Computed values

Crystal & Symmetry & Case & Functional & Remark & Result & experiment \\
\hline
K2TaNbO6 & I4mm & - & DFT (LDA) & - & theoretical band gap 1.82 eV & KTa0.5Nb0.5O3 (alloy): band gap = 3.6 eV \\
CdAgAsO$_{4}$ & Cmcm, no. 63 & - & MACE-MPA-0 (machine-learned potential) & - & bulk modulus 89 GPa & - \\
hafnium niobium aluminum carbide HfNb$_{3}$Al$_{2}$C$_{2}$ & P3m1, no. 156 & - & DFT-PBE & - & a-axis length 3.147 angstrom; c-axis length 14.09 angstrom & - \\
Co$_{4}$NiPt$_{2}$Cu$_{5}$ intermetallic & Pmm2, no. 25 & - & EAM (force field) & - & v$_{t}$ (polycrystal) 2.162 km s⁻¹; Debye characteristic temperature from elastic data 318.9 K & - \\
MgCu2ZrC2 & P4/mmm & neutral C vacancy, 24-atom cell, from the pure elements & MACE-MPA-0 (machine-learned potential) & - & formation energy -0.30 eV & - \\
Pb2Sn2S3Se & P1 & neutral Pb vacancy (next to 5 S and 1 Se), 32-atom cell, from the pure elements & PET-OMAD-S (machine-learned potential) & - & formation energy 1.01 eV & - \\
TiNbRu$_{2}$ intermetallic & Fm-3m, no. 225 & (110) face, t$_{film}$ = 8.7 Å & optB88-vdW & - & WF 4.26 eV & - \\
TiMoCu$_{2}$ intermetallic & Pmn2$_{1}$, no. 31 & (100) face, t$_{film}$ = 6.6 Å & DFT-PBEsol & - & WF 4.27 eV & - \\
Pb$_{2}$SeTe & R-3m, no. 166 & (11-20) face, t$_{film}$ = 4.5 Å & DFT-PBE & - & conduction band minimum below the vacuum level 3.46 eV & - \\
tetragonal ZrO$_{2}$ & - & (100) face, t$_{film}$ = 3.6 Å & DFT-PBE & doubtful: it includes the strain energy of another functional's geometry & surface energy per unit area 0.85 J/m² & ZrO2 (tetragonal, P42/nmc): mean surface energy = 0.9 J/m² (powder, nanostructure, surface enthalpy, nanocrystalline, area from XRD crystallite size, oxide melt solution calorimetry) \\
indium sulfide InS & - & substitutional P impurity at the S site (P$_\text{S}$) in a sheet, doped with 12.5% phosphorus & DFT-PBEsol & - & ionisation energy 5.93 eV & - \\
calcium indium nitride Ca$_{2}$InN & Cmcm, no. 63 & substitutional C impurity at the N site (C$_\text{N}$), doped with 25% carbon & DFT-PBE & doubtful & electronic density of states near the Fermi level (within about 0.4 eV) 0.515 states/eV per atom & - \\
fluorite-type NiSi$_{2}$ & - & (110) face, t$_{film}$ = 5.8 Å & revPBE & - & electronic density of states near the Fermi level (within about 0.2 eV) 0.507 states/eV per atom & - \\
tin silicide SnSi$_{3}$ & Pmma, no. 51 & (100) face, H-terminated 6.0 Å slab & PET-MAD-S 1.6 (machine-learned potential) & - & γ (relative to bulk and molecular H$_{2}$) 0.259 J/m² & - \\
Be3ZnS2Se2 & R3m & - & WC & - & electron effective mass m* 0.36 mₑ & - \\
A15 Nb$_{3}$Sn & - & neutral Sn on the Nb site (Sn$_\text{Nb}$), 32-atom simulation cell & DFT-PBEsol & doubtful: the average over energy may be far from the value at the Fermi level itself, and can even change the other way & electronic density of states near the Fermi level (within about 0.4 eV) 0.837 states/eV per atom & - \\
cobalt phosphide CoP$_{2}$ & P2$_{1}$/c, no. 14 & (010) face, t$_{film}$ = 11.1 Å & PET-MAD-S 1.6+D3(BJ) (machine-learned potential) & - & surface energy per unit area 2.02 J/m² & - \\
gallium aluminum indium sulfide Ga$_{2}$AlInS$_{6}$ & R3, no. 146 & - & revPBE+D3(BJ) & - & average volume per atom 18.5 Å^3/atom & - \\
Ge$_{5}$Si & Imm2, no. 44 & (100) face, H-terminated 8.1 Å slab & PBE0@PBE & - & ionisation energy 5.24 eV & - \\
cadmium zinc sulfide CdZn$_{2}$S$_{3}$ & I-4m2, no. 119 & (100) face, t$_{film}$ = 7.9 Å & PET-MAD-S 1.6+D3(BJ) (machine-learned potential) & - & surface energy per unit area 0.64 J/m² & - \\
lanthanum silver oxide LaAgO$_{2}$ & P6$_{3}$/mmc, no. 194 & neutral O vacancy defect (Vac$_\text{O}$), 32-atom simulation cell & DFT-PBE & - & greatest distance moved by any host atom 0.395 angstrom & - \\
scandium gallium nitride ScGaN$_{2}$ & R-3m, no. 166 & (10-10) face, t$_{film}$ = 3.6 Å & DFT-PBEsol & - & conduction band minimum below the vacuum level 3.72 eV & - \\
Ge4SSe3 & Pmc21 & - & DFT (LDA) & - & theoretical smallest direct gap 0.811 eV & - \\
calcium tin oxide Ca$_{2}$SnO$_{4}$ & Pbam, no. 55 & (010) face, t$_{film}$ = 4.8 Å & DFT-PBEsol & - & ionisation energy 4.78 eV & - \\
Sc3Ga2N5 & C2/m & - & PET-OMAD-S+D3(BJ) (machine-learned potential) & - & isotropic shear modulus μ (Hill approximation) 139.6 GPa; VRH-averaged elastic modulus E 345.5 GPa; Hill-averaged Poisson ratio 0.237; longitudinal wave speed c$_{L}$ in a polycrystal 8.532 km s⁻¹; v$_{t}$ (polycrystal) 5.006 km s⁻¹; Debye characteristic temperature from elastic data 760.2 K & - \\
Mg$_{2}$SSe & P3m1, no. 156 & (11-20) face, t$_{film}$ = 8.3 Å & DFT-PBE & - & conduction band minimum below the vacuum level 3.32 eV & - \\
MoCoSi & F-43m & Al substituting for Si, 12.5% Al & WC & - & M$_{tot}$ per cell 4.011 Bohr magnetons; maximum site-projected spin moment 0.411 Bohr magnetons & - \\
SiGe$_{2}$N$_{4}$ & I-42d, no. 122 & - & DFT-PBEsol & - & ε(0) 11.1 & - \\
Ga$_{4}$PAs$_{3}$ & Cm, no. 8 & (010) face, t$_{film}$ = 10.1 Å & MS2 & - & theoretical band gap 1.02 eV & Ga4PAs3 (alloy, F-43m): band gap = 1.72 eV (film, photoluminescence) \\
ZnAs & Pbca & - & DFT-PBE & - & average volume per atom 20.1 Å^3/atom & volume = 19.46 Å³/atom (100 K, diffraction) \\
GeSi2N4 & Pm & - & PET-OMAD-S (machine-learned potential) & - & average volume per atom 11.1 Å^3/atom & - \\
Rh$_{2}$Cu intermetallic & I4/mcm, no. 140 & (101) face, t$_{film}$ = 9.1 Å & MACE-MPA-0 (machine-learned potential) & - & surface energy per unit area 1.51 J/m² & - \\